First-principles data

When a (11-20)-cut slab of NiCu (about 7 Å thick ({110} on the underlying cubic axes)) is calculated with PBEsol, the magnetic moment per atom is 0.19 μ_B/atom.

We ran LDA on the (110) surface of CoRh (P4/mmm) (3.8 Å film) and found that its magnetic moment per atom is 0.95 μ_B/atom.

When BaMn2P2(101) surface (#139) (3.6 Å film) is calculated with r2SCAN, the magnetic moment per atom is 1.42 μ_B/atom.

When beta-Co(111) surface (18.0 Å film) is calculated with LDA, the magnetic moment per atom is 1.62 μ_B/atom.

We ran PBE+D3(BJ) on a nanosheet of poitevinite (H2CuSO5) (1 layer) (remark: doubtful) and found that its magnetic moment per atom is 0.11 μ_B/atom.

We ran PBEsol on CaMnSi(100) surface (#129) (9.7 Å film) and found that its magnetic moment per atom is 0.67 μ_B/atom.

When a (110)-cut slab of Ta (about 14 Å thick, with Fe for the outermost Ta) is calculated with PBEsol, the magnetic moment per atom is 0.70 μ_B/atom.

We ran optB88-vdW on Mn3AlC (#221) and found that its magnetic moment per atom is 1.20 μ_B/atom. Experiment gives it a saturation moment per atom of 0.726 μB (powder, 77 K, Faraday balance).

We ran r2SCAN on Ca2Mn3O8 (C2/m) and found that its magnetic moment per atom is 0.69 μ_B/atom.

We ran PBEsol on L12 Fe3Ni(111) surface (4.1 Å film) and found that its magnetic moment per atom is 2.24 μ_B/atom.

When Na2NiGaF7 (Imma) is calculated with HSE06 (remark: not the ground state), the magnetic moment per atom is 0.18 μ_B/atom.

When Ru2CoPtAl4(110) surface (#123) (4.2 Å film) is calculated with PBEsol, the magnetic moment per atom is 0.16 μ_B/atom.

When Mn2IrAu(110) surface (#123) (5.9 Å film) is calculated with PBE (remark: not the ground state), the magnetic moment per atom is 2.09 μ_B/atom.

We ran LDA on Mn2IrGe (F-43m) and found that its magnetic moment per atom is 0.75 μ_B/atom.

When CoNi2Cu2 (#139) is calculated with PBEsol, the magnetic moment per atom is 0.49 μ_B/atom.

We ran rev-vdW-DF2 on MnBi (#194) and found that its magnetic moment per atom is 1.72 μ_B/atom. When MnBi (P63/mmc) is measured, the saturation moment per atom is 1.98 μB (0 K).

When Co3ZnF8 (#10) is calculated with PBE+U, the magnetic moment per atom is 0.75 μ_B/atom.

We ran PBE on cubic NiO(001) surface (6.3 Å film) (remark: not the ground state) and found that its magnetic moment per atom is 0.78 μ_B/atom.

When Cd3CoSe2S2 (#38) is calculated with r2SCAN, the magnetic moment per atom is 0.38 μ_B/atom.

When Mn3Ge(111) surface (#221) (4.1 Å film) is calculated with PBEsol, the magnetic moment per atom is 0.66 μ_B/atom.

When Al2MnCu (P4/mmm) is calculated with optB88-vdW, the magnetic moment per atom is 0.54 μ_B/atom.

We ran PBE on NiFe(10-10) surface (#166) (5.7 Å film) and found that its magnetic moment per atom is 1.74 μ_B/atom.

When CuCrS2 (#160) is calculated with SCAN, the magnetic moment per atom is 0.75 μ_B/atom.

When CsRbMnHgF6 (#216) is calculated with PBEsol, the magnetic moment per atom is 0.30 μ_B/atom.

We ran PBEsol on CaCo2P2(100) surface (#139) (5.7 Å film) and found that its magnetic moment per atom is 0.00 μ_B/atom.

We ran SCAN on ordered Mg0.5Zn0.5VF5 (#5) and found that its magnetic moment per atom is 0.29 μ_B/atom.

We ran PBE on the (110) surface of Fe2CoMn (P4/mmm) (5.9 Å film) and found that its magnetic moment per atom is 2.23 μ_B/atom.

When PbFCl-type PrOCl (P4/nmm) is calculated with HSE06, the magnetic moment per atom is 0.67 μ_B/atom.

When the (100) surface of VNbO4 (I-4m2) (7.8 Å film) is calculated with PBE, the magnetic moment per atom is 0.33 μ_B/atom.

We ran r2SCAN on the (100) surface of HfVO4 (P21) (4.8 Å film) and found that its magnetic moment per atom is 0.17 μ_B/atom.

We ran PBEsol on NaCl-type NdO(001) surface (5.0 Å film) and found that its magnetic moment per atom is 1.95 μ_B/atom.

We ran PBE+D3(BJ) on GdYBr6 (#5) and found that its magnetic moment per atom is 0.88 μ_B/atom.